DFT results

When orthorhombic UOCl2 (space group Pbam, orthorhombic) is calculated with r2SCAN+U, the volume is 23.1 Å³ per atom. In the lab, it shows a volume of 22.60 Å³/atom (diffraction).